Calculated properties

formula  symmetry  case  method  theoretical E_g^dir [eV]  observed
MgSnO2  P4mm  at 2 GPa  HSE06@PBE  2.543  -
PbAl2ZrO6  I-42m  -  GGA-PBE  2.909  -
zinc-blende ZnS  F-43m, cubic  -1.2% equibiaxial strain in (001)  HSE06@PBE  3.165  unstrained ZnS (zinc blende, F-43m): band gap = 3.7 eV
Sn2InTaO6  P4/mmm, tetragonal  in the unit cell of Pb2InTaO6  r²SCAN+rVV10  2.086  -
InAl5As6  P3m1, trigonal  -  PBE0  2.611  -
Cs2ClBr  R-3m, rhombohedral  -  r²SCAN  5.062  -
dolomite-type BaB2TiO6  -  -  GW (G₀W₀@PBE)  4.664  -
Al2CO  P-6m2, hexagonal  P = 3 GPa  r²SCAN  2.558  -
GeSb2SeTe3  -  nanosheet, biaxial strain ε_∥ = +1%  HSE06@PBE  1.072  -
In3Ga3WO12  R3  -  DFT-LDA  2.414  -
Ge3SO6  Cmcm, orthorhombic  P = 1 GPa  PBE0@PBE  4.709  -
TiCl4  P2/c  -2.4% biaxial strain in the (001) plane  r²SCAN  2.896  -
CaCl2  R-3m  on the lattice of CdCl2  r²SCAN+D3(BJ)-ATM  6.232  unstrained CaCl2 (Pnnm): band gap = 10.5 eV (single crystal, XPS and quantum yield)
Sc2GaAlS6  Cm  -  HSEsol  1.686  -
rutile SnO2  P42/mnm  +1.2% biaxial strain in the (110) plane  HSEsol  2.414  unstrained SnO2 (P42/mnm): band gap = 3.6 eV (300 K, optical)
HfZrSSe3  P3m1, trigonal  +1.5% equibiaxial strain in (0001)  GW (G₀W₀@PBE)  1.674  -
spinel Lu2CdSe4  -  -  r²SCAN  1.140  -
Ga3Al5N8  Cm, monoclinic  under biaxial strain of -1.5% in the (001) plane, other dimensions fixed  HSE06@PBE  4.842  -
GeSiO4  P2, monoclinic  -1.5% strain applied along the [001] axis  mBJ  6.953  -
tetragonal GeO2  -  -2% equibiaxial strain in (001)  RPBE  0.629  unstrained GeO2 (rutile, P42/mnm): band gap = 4.68 eV (10 K, optical absorption)
Si2GeN4  P21/m, monoclinic  -2.4% equibiaxial strain in (100)  GGA-PBEsol  3.996  -
InAlAsBi  R3m, rhombohedral  -  B3LYP  0.355  -
Cs2K3LiO2Te  P-4m2  -  HSE06@PBE  1.978  -
Zn2SSe  Pmn21  +0.8% biaxial strain in the (010) plane  r²SCAN  2.124  -